1. SnZnCs2Te4 (Cc): r2SCAN+rVV10 volume 40.8 Å³/atom
2. ScOF (scandium oxyfluoride) (R-3m): r2SCAN volume 10.8 Å³/atom; vs measured: ScOF (P21/c): volume = 11.46 Å³/atom (diffraction)
3. Cs2TlPbF6 (Fm-3m): r2SCAN+rVV10 volume 21.3 Å³/atom
4. Co2Fe (I4/mmm): r2SCAN volume 11.2 Å³/atom
5. CuSiB6 (Cmce): r2SCAN+rVV10 volume 8.9 Å³/atom
6. AlRhNb6 (Pm-3): r2SCAN volume 17.2 Å³/atom
7. PtNiO3 (P2_1/c): r2SCAN+U volume 10.2 Å³/atom
8. Hf4BN3 (Pm-3m): r2SCAN volume 12.1 Å³/atom
9. Al2Zr2GeO6(BO3)2 (C2): r2SCAN volume 9.7 Å³/atom
10. Bi4ThAc3 (R-3m): r2SCAN volume 39.1 Å³/atom
11. Mo4TiCdCs2O16 (P-1): r2SCAN volume 19.5 Å³/atom
12. Hg(IO3)2 (Pca21): r2SCAN+rVV10 volume 15.2 Å³/atom; vs measured: Hg(IO3)2 (P21): volume = 15.72 Å³/atom (diffraction)
13. Ir3Hf5B (P6_3/mcm): PBEsol volume 16.9 Å³/atom
14. Sc4MgAg3 (Pmmm): r2SCAN volume 20.6 Å³/atom
15. Pt3S4 (Fmmm): r2SCAN+rVV10 volume 23.6 Å³/atom
16. MnCo2MgO6 (R3): r2SCAN+U volume 9.0 Å³/atom